r2SCAN meta-GGA run on AgPt (space group No. 6) finished: density of states N(E) averaged over approximately EF ± 0.2 eV = 0.531 states/eV per atom
GFN1-xTB (tight binding) run on Ge2Si (space group No. 139) (remark: doubtful: it relaxed to a cell whose proportions differ from the given one's by over 8%) finished: density of states N(E) averaged over approximately EF ± 0.2 eV = 0.444 states/eV per atom, avg. Fermi velocity vF = 9.329 10⁵ m/s, total energy with respect to the P3m1 structure = 504.6 meV per atom
SevenNet-0 (machine-learned potential) run on GeO3Sn (space group No. 221) finished: volume per atom = 13.3 Å^3/atom
PET-OMat-S (machine-learned potential) run on ordered In0.4Ga0.6N (space group No. 160) finished: E_form = -0.22 eV per atom
GGA-PBEsol run on ClF2NTi2 (space group No. 47) finished: largest F–ligand distance in the first coordination shell = 1.962 Å
GGA-PBEsol run on AgCuI2 (space group R-3m) finished: ρ = 7.272 g/cc, avg. NN distance rNN = 2.856 Å, cell parameter a = 4.061 Å, lattice constant c = 20.39 Å, average I-site bond length (6 nearest neighbors) = 2.898 Å
PET-OMat-S (machine-learned potential) run on Ca2Cr2O5 (space group No. 55), -2% equibiaxial strain in (001) (remark: not the ground state) finished: volume per atom = 12.0 Å^3/atom
GGA-PBEsol run on ilmenite CdTiO3 (space group R-3), -2% biaxial strain in the (0001) plane finished: lowest Γ-point phonon frequency excluding acoustic modes (imaginary reported as negative) = 113.2 cm^-1, orientationally averaged electronic relative permittivity εr,∞ = 5.738, zero-frequency electronic refractive index (directional average) = 2.396, optical anisotropy Δn (ne − no) = -0.107
GGA-PBE run on CrNbO4 (space group No. 65) finished: bulk elastic modulus = 209 GPa [experimental value: CrNbO4 (alloy, P42/mnm): bulk modulus = 180 GPa]
GGA-PBEsol run on CCu6Se (space group No. 187) finished: volume per atom = 12.4 Å^3/atom
PET-OMat-S (machine-learned potential) run on HfSiC2 (space group P3m1) finished: volume per atom = 13.3 Å^3/atom
MACE-MPA-0 (machine-learned potential) run on BaSr2Ti3O9 (space group Cmmm), -1% biaxial strain in the (001) plane finished: E(ε) − E(0) = 2.713 meV per atom, average of the two in-plane principal stresses (tension taken as positive) = -3.535 GPa
GGA-PBEsol run on α-Si3N4 (space group P31c), -1% biaxial strain in the (10-10) plane finished: lowest Γ-point phonon frequency excluding acoustic modes (imaginary reported as negative) = 188.1 cm^-1, orientationally averaged electronic relative permittivity εr,∞ = 4.316 [experimental value: unstrained Si3N4 (phase not stated): electronic permittivity = 4]
GGA-PBEsol run on ordered Ge0.8Si0.2 (space group No. 166) finished: cell parameter a = 3.975 Å, lattice constant c = 48.62 Å, ρ = 4.772 g/cc, avg. NN distance rNN = 2.420 Å
GGA-PBEsol run on ordered In0.4Ga0.2Al0.4Sb (space group No. 8), -1.5% equibiaxial strain in (001) finished: volume per atom = 30.4 Å^3/atom
GGA-PBEsol run on AlInSe3 (space group No. 148) finished: E_form = -0.64 eV per atom
HSE06 hybrid DFT run on MoSe2, isolated sheet, -3% in-plane biaxial strain finished: calculated direct band gap = 2.296 eV
DFT-LDA run on ZnTiO2Cl2 (space group Pmm2) (remark: doubtful) finished: reciprocal of the direction-averaged inverse hole effective mass = 2.282 m_e
HSE06 hybrid DFT run on Al3AsP2 (space group No. 156), keeping the Ga3P2As lattice finished: calculated electronic band gap = 2.04 eV
vdW-DF-cx run on Ag5CuSn6 (space group No. 164), -1.5% biaxial strain in (0001), no Poisson relaxation (remark: doubtful) finished: E(ε) − E(0) = 5.234 meV per atom
r2SCAN meta-GGA run on PbHgSe2, sheet, +1.5% biaxial strain in its plane finished: reciprocal of the direction-averaged inverse hole effective mass = 1.019 m_e, E(ε) − E(0) = 3.536 meV per atom, average in-plane stress (tensile positive) = 0.957 N/m
HSE06@PBE run on Cd2InGaO5 (space group P63/mmc), +1.6% biaxial strain in the (10-10) plane finished: calculated electronic band gap = 1.50 eV
PET-MAD-S 1.6 (machine-learned potential) run on Re2N3F3 (space group C2), +0.75% uniaxial strain along [001] finished: volume per atom = 12.7 Å^3/atom
rev-vdW-DF2 run on Se4TaW (space group No. 187) finished: volume per atom = 21.3 Å^3/atom